DFT results

Ag₃Pt₅ in Amm2; PET-OMat-S (machine-learned potential); V/N: 16 Å³/atom
V₂OH₂F₂ in C2/c; DFT-HSE06; V/N: 11 Å³/atom
BeCu2F4 in I-42m; DFT-r2SCAN; V/N: 11 Å³/atom
MgCuZn2Se4 in I-42m; DFT-PBEsol; V/N: 23 Å³/atom
C₆H₄F₈N₂O₆ in P1̄, under biaxial strain of +0.8% in the (100) plane; HSE06+D3; V/N: 11 Å³/atom; vs experiment: unstrained C6H4F8N2O6 (P-1): volume 11.69 Å³/atom (293 K, diffraction)
PtSn₂HfS₈ in P3m1, under biaxial strain of +1.2% in the (0001) plane; rev-vdW-DF2; V/N: 22 Å³/atom
Zn₅CdSSe₅ in P3m1; DFT-r2SCAN; V/N: 23 Å³/atom
ZnGeP₂ in R3m; DFT-r2SCAN; V/N: 20 Å³/atom; vs experiment: ZnGeP2 (I-42d): volume 20.05 Å³/atom (diffraction)
C₈H₈BrNO₂ in P2₁; r²SCAN+D3(BJ); V/N: 10 Å³/atom; vs experiment: volume 10.97 Å³/atom (296 K, diffraction)
Sn₂Rh₃Ba in P6/mmm, under biaxial strain of -3% in the (112̄0) plane; SevenNet-0 (machine-learned potential); V/N: 21 Å³/atom
HfPbS₃ in R3̄; DFT-PBEsol; V/N: 24 Å³/atom; vs experiment: HfPbS3 (Pnma): volume 23.40 Å³/atom (diffraction)
Ti₂I₅Br in Amm2, under biaxial strain of +1% in the (001) plane; HSE06+D3; V/N: 37 Å³/atom
Nb in Im-3m, -3% uniaxial strain along [001]; DFT-r2SCAN; V/N: 18 Å³/atom; vs experiment: unstrained Nb (Im-3m): volume 18.56 Å³/atom (diffraction)
Au₅Mo in P6̄2m, under biaxial strain of +1% in the (0001) plane; DFT-PBEsol; V/N: 17 Å³/atom
Co₂Si₃ in P3̄m1; GAM; V/N: 11 Å³/atom
MoCrY₂CSi₂ in Cm; PET-OMat-S (machine-learned potential); V/N: 17 Å³/atom
Sr₄PBiO in I4mm; MACE-MPA-0+D3(BJ) (machine-learned potential); V/N: 29 Å³/atom
Cd₄PbSe₅ in Imm2; DFT-PBEsol; V/N: 30 Å³/atom
Zn₆NiMn in I4/mmm; DFT-PBEsol; V/N: 13 Å³/atom
Ti₃WHfC₅ in R3m, at 4 GPa; DFT-PBEsol; V/N: 10 Å³/atom
HfCdCu₂Se₄ in I4̄2m, [001] axis strained uniaxially by -1%; MACE-MPA-0 (machine-learned potential); V/N: 25 Å³/atom
IrRuSc₂ in Fm3̄m; MACE-MPA-0 (machine-learned potential); V/N: 17 Å³/atom
MnNiSn in F-43m; DFT-PBEsol; V/N: 16 Å³/atom
Mg3Y3Au2Cu in P-62m, +1.2% biaxial strain in the (11-20) plane; PET-OMat-S (machine-learned potential); V/N: 23 Å³/atom
Ga₂ZnAg₂S₅ in Cm; DFT-PBEsol; V/N: 21 Å³/atom
Ti4InAs3 in P63/mmc; DFT-PBEsol; V/N: 18 Å³/atom
Ag5Se2Cl in C2/m, +0.8% biaxial strain in the (001) plane; DFT-HSE06; V/N: 23 Å³/atom
Au₈Ni in I4/mmm, [100] axis strained uniaxially by +2%; PET-OMat-S (machine-learned potential); V/N: 17 Å³/atom
CrP₂Se₆ in R3, under biaxial strain of -3% in the (0001) plane; rev-vdW-DF2; V/N: 23 Å³/atom
hexagonal ZrO in P-62m, +1.5% biaxial strain in the (0001) plane; DFT-PBEsol; V/N: 13 Å³/atom; vs experiment: unstrained ZrO (Fm-3m): volume 12.33 Å³/atom (diffraction)
Nb₁₁Ti in Immm, at 2 GPa; DFT-r2SCAN; V/N: 18 Å³/atom
Be₃Hg₂Se₃Te₂ in Cm; DFT-PBEsol; V/N: 23 Å³/atom